When a sheet of zirconium disulfide is calculated with PBEsol, the E_vac − E_VBM is 6.35 eV.
When the (100) surface of tetragonal ordered Sn0.5Si0.5O2 (P-421m) (4.5 Å slab) is calculated with PBE+D3, the E_vac − E_VBM is 8.06 eV.
When the (100) surface of monoclinic ordered Hf0.5Ti0.5O2 (C2) (4.9 Å slab) is calculated with PBEsol, the E_vac − E_VBM is 8.02 eV.
When the (001) surface of tetragonal In2WO6 (P42/mnm) (14.5 Å slab) is calculated with WC, the E_vac − E_VBM is 4.64 eV.
When the (001) surface of Cs2CdF4 (I4/mmm) (14.9 Å film) is calculated with vdW-DF-cx, the E_vac − E_VBM is 5.60 eV.
When the (010) surface of BaH2 (Pnma) (4.1 Å film) is calculated with PBE, the E_vac − E_VBM is 4.14 eV.
We ran PBE+D4 on the (11-20) surface of rhombohedral ordered Cs0.5Rb0.5H (R-3m) (6.4 Å slab) and found that its E_vac − E_VBM is 2.86 eV.
We ran PBE on a sheet of MgH4ZnO4 and found that its E_vac − E_VBM is 3.92 eV.
When the (11-20) surface of hexagonal ZrSiC2 (P63mc) (6.7 Å slab) is calculated with PBEsol, the E_vac − E_VBM is 3.65 eV.
When the (001) surface of α-cristobalite silica (10.6 Å slab) is calculated with PW91, the E_vac − E_VBM is 7.91 eV. As measured, SiO2 (amorphous) has an ionisation energy of 9.4 eV.
We ran PBE on a sheet of Ge4H and found that its E_vac − E_VBM is 4.41 eV.
When the (100) surface of monoclinic lithium hafnate (C2/m) (18.7 Å slab) is calculated with rVV10, the E_vac − E_VBM is 6.12 eV.
When a sheet of monoclinic ordered SnS1.5Se0.5 (C2/m) (1-layer) is calculated with PBE+D3(BJ), the E_vac − E_VBM is 6.17 eV.
When the (10-10) surface of wurtzite indium antimonide (12.0 Å slab) is calculated with PBEsol, the E_vac − E_VBM is 4.55 eV. Measurements on InSb (F-43m) find an ionisation energy of 4.8 eV (photoemission threshold).
We ran rev-vdW-DF2 on a sheet of orthorhombic ordered Sn0.5Ge0.5S0.5Se0.5 (Pmc21) (1-layer) (remark: doubtful) and found that its E_vac − E_VBM is 5.07 eV.
When the (110) surface of zinc selenide (8.0 Å slab) is calculated with PBE, the E_vac − E_VBM is 5.69 eV. When it is measured, the ionisation energy is 6.82 eV ((110) face).